DFT results

formula	symmetry	case	theory	remark	volume per atom [Å³/atom]	experiment
Os5 Si1 Sn2	I4/mmm	-	DFT (PBEsol)	-	15.3	-
Y2Ga2Sn2N	I4/mmm	-	PET-MAD-S 1.6 (machine-learned potential)	-	21.1	-
Al4 Ba1	I4/mmm	ε_biax = -0.75% in the (001) plane	DFT (PBEsol)	-	22.7	-
Ag1 Cu1 Rb2 Te2	P-6m2	-	DFT (PBEsol)	-	31.9	-
orthorhombic AgCNS	Pnnm	+1% biaxial strain in the (001) plane	DFT (r2SCAN)	-	20.1	unstrained AgCNS (Pnnm): volume = 20.16 Å³/atom (diffraction)
Cs1 La1 Se1 Te1	R3m	-	TPSS	-	40.2	-
Al1 As2 In5 P4	P3m1	ε_biax = +1% in the (11-20) plane	GFN1-xTB (tight binding)	-	26.2	-
Ge6 N6 Ni1 Zn1	Fm-3m	-	DFT (r2SCAN)	-	31.0	-
TaSi5C6	P-4m2	-	DFT (r2SCAN)	-	11.0	-
Au1 Pt3	Cmmm	-	r²SCAN-L	-	16.2	-
Br1 Cl3 Cs1 Fr3	Amm2	-	DFT (PBEsol)	-	44.3	-
C6H3Cl3	C2/c	P = 1 GPa	rVV10	-	13.2	-
InGa4P4Sb	Imm2	-2% biaxial strain in the (001) plane	DFT (PBEsol)	-	22.0	-
Pt1 Zn7	Fm-3m	ε_biax = +1.5% in the (110) plane	DFT (PBEsol)	doubtful: the k-mesh, or the interpolation on it, may be too coarse	14.1	-
Pb7 Se3 Te4	R-3m	-0.8% [0001] uniaxial strain	DFT (r2SCAN)	-	32.4	-
Al4 Co1 Ir1 Pt2	Cmmm	-	SevenNet-l3i5 (machine-learned potential)	-	13.8	-